Computed values

According to r²SCAN, YLuAl2O6 in P4/mmm has a hole mass (harmonic mean over directions) of 0.750 m_e. At the mBJ level, monoclinic Mg₃WN₄ in #12 (ε_biax = -0.5% in the (001) plane) shows a hole mass (harmonic mean over directions) of 0.920 m_e. According to B3PW91, rock-salt SrO in #225 has a theoretical smallest direct gap of 5.195 eV, a shear modulus (Hill average) of 58.94 GPa, a Young's modulus (Hill average) of 145.6 GPa, an elastic constant C11 of 175.8 GPa, an elastic constant C44 of 56.31 GPa and a transverse speed of sound in a polycrystal of 3.440 km/s. Measurements on it find a smallest direct gap of 5.79 eV (at X, at an unstated temperature, by optical measurements, on a single crystal), a shear modulus of 58.1 GPa (298 K), a Young's modulus of 142.3 GPa (300 K, Hill average of single-crystal elastic constants), a C11 of 160.1 GPa (rock salt, single crystal), a C44 of 56 GPa (NaCl type, single crystal, 298 K, adiabatic) and a transverse speed of sound of 3.49 km/s (240 K, Hill average of single-crystal elastic constants). At the r²SCAN level, hexagonal ε-NbN (under 3 GPa pressure) shows a density of states within about 0.2 eV of the Fermi level of 0.545 states/eV per atom. At the LDA level, cubic Cu₇Pb in #225 shows a formation energy of 0.20 eV/atom. According to PBEsol, Ag4TeSe2 in P1 (-1% uniaxial strain along [100]) has a density of states within about 0.4 eV of the Fermi level of 0.182 states/eV per atom, an energy relative to the unstrained cell of 0.108 meV/atom and a uniaxial stress, positive in tension of -0.147 GPa. At the PET-OMat-S (machine-learned potential) level, monoclinic CdSbP in #5 shows a shear modulus (Hill average) of 17.61 GPa, a Young's modulus (Hill average) of 44.35 GPa, a Poisson's ratio (Hill average) of 0.259, a longitudinal speed of sound in a polycrystal of 3.194 km/s, a transverse speed of sound in a polycrystal of 1.821 km/s and an elastic Debye temperature of 199.3 K. At the PBEsol level, WFeCo6 in P4/mmm (remark: not the ground state; doubtful) shows a volume of 10.7 Å³/atom. According to r²SCAN, gamma''-NbNi₃ in #139 has a volume of 12.1 Å³/atom. In the lab, it shows a volume of 12.14 Å³/atom (diffraction). At the rSCAN level, Sc2RuPt in Fm-3m (remark: doubtful: it includes the strain energy of another functional's geometry) shows a formation energy of -1.03 eV/atom. At the PBEsol level, orthorhombic Na₈AgAuBr₆ in #71 shows a theoretical smallest direct gap of 1.466 eV. At the PBEsol level, hexagonal TiSiC₂ in #186 ([0001], [112̄0] shear strain component = +1.2%) shows a theoretical band gap of 0.99 eV.